Computed values

Calculations on the (211) face of orthorhombic Lu$_2$O$_3$ (lutetium(III) oxide) (Pbcn, #60) with r2SCAN yield a surface energy of 1.49 J/m^2. Calculations on the (130) face of orthorhombic La$_6$TiRu$_2$N$_9$ (Immm, #71) with r2SCAN yield a WF of 3.13 eV. With r2SCAN, we obtain for the (0001) face of trigonal Th$_2$CF$_2$ (P-3m1, #164) a surface energy of 0.29 J/m^2. With r2SCAN, we obtain for the (310) face of orthorhombic Pd$_3$Pt$_2$In$_3$ (Cmmm, #65) a WF of 4.32 eV. With AMSET without the carriers' screening of phonons (r2SCAN's bands fitted to HSE06's, with spin-orbit coupling), we obtain for OsW2Te4 (P1) an AMSET-calculated electron mobility μ$_e$ at 600 K of 46 cm2/V·s, an AMSET power factor at 600 K and optimal electron doping of 22.4 μW/(cm K²), a Seebeck coefficient calculated with AMSET at 600 K and an electron concentration of 10¹⁹ cm⁻³ of -432 uV/K, a peak n-type ZT at 600 K with an assumed lattice thermal conductivity of 1.06, an electron drift mobility along the second-best axis at T = 600 K from AMSET of 47 cm2/V·s and a Fröhlich scattering rate for electrons in the pristine material at 600 K of 16.8 per ps. With r2SCAN, we obtain for LiMgGa10O16 (C2221) a resistivity × mean free path (ρλ) of 57.7 10⁻¹⁶ Ω m², a best-axis ρλ product of 54.3 10⁻¹⁶ Ω m², a ρ$_{0λ}$ along the worst transport axis of 59.9 10⁻¹⁶ Ω m² and a spin polarization P of the electric current (P < 0 for minority spin) of 0.00 %. With r2SCAN, we obtain for TiPdPb (Fmm2) (temperature: 300) a r2SCAN-BTE phonon thermal conductivity at room temperature, maximised over all directions of 1.77 W/(m K), an average LTC at room temperature excluding isotope scattering, from r2SCAN Boltzmann transport calculations of 1.66 W/(m K), a 4ph scattering rate Γ$_{4ph}$ normalised by the total rate for heat-carrying modes at room temperature (BTE with r2SCAN force constants) of 12.5 %, a cutoff MFP giving half of the total lattice thermal conductivity at room temperature by the BTE with the r2SCAN meta-GGA of 81.0 nm, a r2SCAN-BTE κ$_l$ ∥ a at room temperature of 1.63 W/(m K) and a BTE-calculated b-direction phonon thermal conductivity κ$_{ph}$ at room temperature in r2SCAN of 1.56 W/(m K). With r2SCAN, we obtain for monoclinic Ti$_3$O$_5$ (trititanium pentaoxide) (C2/m, #12) a max. atomic moment of 0.57 μB, a μ$_{0M}$ of 0.25 T, a spin polarization ratio at the Fermi energy (absolute value) of 100 % and an E(lowest non-FM order) − E(FM) of 6 meV per magnetic atom. Calculations on Ta3V3C (Fd-3m) with PBEsol, quasi-harmonic to first order yield a PBEsol coefficient of linear thermal expansion (CLTE) at room temperature, averaged over the three axes of 5.0 ppm/K, a linear thermal expansivity α averaged from 300 K to 1000 K using the PBEsol functional of 5.5 ppm/K, an average Grüneisen parameter at room temperature (PBEsol) of 1.32 and a thermal pressure coefficient αK_T at room temperature (PBEsol) of 3.48 MPa/K. Calculations on tetragonal CsRu(CN)$_3$ (P4bm, #100) with r2SCAN+rVV10 yield a volume of 17.5 Å^3/atom. With HSE06, we obtain for ilmenite-type zinc tin trioxide a theoretical smallest direct band-gap energy E$_g$,dir of 3.50 eV, a density ρ of 6.75 g/cm3 and a decomposition energy (negative if stable) of 60 meV/atom. In the lab, it shows an optical gap of 3.7 eV (at an unstated temperature, by optical absorption). With r2SCAN, we obtain for orthorhombic BeCo$_2$O$_4$ (Pnma, #62) a volume of 8.1 Å^3/atom. With HSE06, we obtain for orthorhombic TiGeO$_4$ (Pmn2$_1$, #31) a theoretical smallest direct band-gap energy E$_g$,dir of 3.31 eV and a theoretical SOC-corrected band gap of 3.31 eV. Calculations on orthorhombic PbPt$_2$O$_6$ (Pbcn, #60) (temperature: 300, grain: 50) with Boltzmann equation in PET-MAD, on a structure that the potential relaxed and DFT didn't yield a MLIP-BTE ⟨κ$_{lat}$⟩ at room temperature of 10.01 W/(m K), a κ$_L$ along the highest-κ$_L$ direction (BTE, MLIP, 300 K) of 10.82 W/(m K), a phonon thermal conductivity κ$_{ph}$ in the direction where it is lowest, from the Boltzmann equation with an ML potential at room temperature of 9.48 W/(m K), a κ$_L$ anisotropy (max/min) at room temperature from the phonon BTE with an ML potential of 1.14, an average isotopically pure lattice thermal conductivity at room temperature (BTE, machine-learning potential) of 10.04 W/(m K) and an average fractional linewidth Γ/ω at room temperature from the phonon BTE with an ML potential of 1.19 %. Calculations on VO(SO4) (P21/c) with r2SCAN yield a shear modulus G of 53 GPa and a Young's modulus of 119 GPa. Calculations on tetragonal ZrSiSe (zirconium silicon selenide) (P4/nmm, #129) with PBEsol yield a density ρ of 6.10 g/cm3, a decomposition energy (negative if stable) of -131 meV/atom and a density of states at the Fermi level of 0.13 per eV per atom. Experimentally, ZrSiSe (P4/nmm) has a density of 5.98 g/cm³ (tetragonal, X-ray density). Calculations on orthorhombic YbPdSn$_2$ (Cmcm, #63) with r2SCAN yield a net magnetization of 0.00 μB per atom. Calculations on tetragonal Rh$_4$Pd$_4$Ge (I4/mmm, #139) with r2SCAN yield an E$_{form}$ of -0.05 eV atom⁻¹. With r2SCAN, we obtain for hexagonal KCr$_3$S$_3$ (P6$_3$/m, #176) a volume of 20.8 Å^3/atom. With r2SCAN, we obtain for half-Heusler YNiBi (F-43m, #216) a bulk modulus K of 88 GPa. Calculations on tetragonal CaTa$_2$O$_6$ (calcium metatantalate) (P4$_2$/mnm, #136) (temperature: 300, grain: 20) with Boltzmann equation in r2SCAN yield a κ$_l$,avg (300 K, phonon BTE, r2SCAN) of 5.96 W/(m K), an average phonon linewidth-to-frequency ratio at room temperature from the Boltzmann transport equation with r2SCAN of 3.40 %, an off-diagonal share of the lattice thermal conductivity at room temperature from r2SCAN Boltzmann transport of 10.39 % and an average lattice thermal conductivity at room temperature for a grain size of 20 nm (r2SCAN) of 3.3 W/(m K). Calculations on monoclinic K$_3$TlF$_6$ (P2$_1$/c, #14) (gap: G0W0) with G0W0 from r2SCAN yield a theoretical smallest direct gap from G₀W₀, neglecting the electron–hole interaction of 7.91 eV. Calculations on OsTe2 (Pnma) with r2SCAN yield a volume of 23.7 Å^3/atom. When OsTe2 (Pa-3) is measured, the volume is 21.81 Å³/atom (diffraction). With r2SCAN, we obtain for hexagonal MoTcSi (P-62m, #189) a net magnetization of 0.00 μB per atom.